First-principles data

PBEsol gives Mn2PbCl6 [P-31m, trigonal] (uniaxial strain ε = +2% along [0001]) a mean transverse strain of -0.614 %.

PBEsol gives SnIn3Au3Co [Pmm2, orthorhombic] (ferromagnetic (001) sheets with alternating magnetization) a lattice constant a of 3.514 Å, a lattice constant b of 4.278 Å, a lattice constant c of 10.32 Å, a density of 11.92 g/cm³ and a mean distance to the nearest neighbour of 2.734 Å.

r2SCAN predicts that Sn2Fe3 [R-3m, rhombohedral] (under uniaxial strain of +3% in the [0001] direction, other dimensions fixed) has a magnetic moment of 1.42 μB/atom. In experiments on unstrained Sn2Fe3 (R-3m), the net moment is 1.18 μB/atom (roughly, at 5 K).

r²SCAN+D3(BJ) gives C28H14O6 [P21/c, monoclinic] a hole mass (harmonic mean over directions) of 2.820 m_e.

AM05 gives Ni3PtZr2Si4 [P-4m2, tetragonal] a volume of 13.9 Å³/atom.

rVV10+SOC predicts that CoNbSe2 [P-4m2, tetragonal] (+3.6% equibiaxial strain in (001)) has a density of states within about 0.2 eV of the Fermi level of 0.837 states/eV per atom, a largest spin moment on one atom of 0.872 μB and a largest orbital moment on one atom, in size of 0.037 μB.

PBEsol predicts that Cu7Ni [I4/mmm, tetragonal] has a density of states within about 0.2 eV of the Fermi level of 0.390 states/eV per atom, a shear modulus (Hill average) of 64.68 GPa, a Young's modulus (Hill average) of 172.9 GPa, an elastic constant C11 of 223.9 GPa, an elastic constant C12 of 147.2 GPa and an elastic constant C13 of 156.7 GPa.

HSE06 predicts that Sn2GeSeTe2 [P3m1, trigonal] (-2% equibiaxial strain in (0001)) has a calculated smallest direct gap of 0.552 eV, an energy relative to the unstrained cell of 5.747 meV/atom and a mean in-plane stress, positive in tension of -1.567 GPa.

SevenNet-0 (machine-learned potential) predicts that HfPb2O4 [I4/mmm, tetragonal] has a formation energy of -2.09 eV/atom.

PBEsol predicts that reidite (ZrSiO4) [I41/a] has a hole mass (harmonic mean over directions) of 1.471 m_e.

GW (G₀W₀@HSE06) gives Y2Cd3O6 [R3m, rhombohedral] a calculated smallest direct gap of 2.560 eV.

SevenNet-0 (machine-learned potential) predicts that MoSrTeO6 [P312, trigonal] (remark: without LO-TO splitting) has a highest zone-center phonon of 621 cm-1.

r2SCAN gives Pb2Rh [Fddd, orthorhombic] a volume of 22.6 Å³/atom. As measured, Pb2Rh (I4/mcm) has a volume of 21.64 Å³/atom (diffraction).

r2SCAN predicts that ordered Hf0.5Ti2.5Sn2 [P4/m, tetragonal] (+0.75% equibiaxial strain in (001)) has a volume of 19.9 Å³/atom.

PET-OMat-S (machine-learned potential) predicts that GaZr4SiC2 [P-6m2, hexagonal] (+1.2% equibiaxial strain in (10-10)) has a volume of 16.9 Å³/atom.

r2SCAN gives Ni2RhCr [F222, orthorhombic] (remark: doubtful) a volume of 11.9 Å³/atom.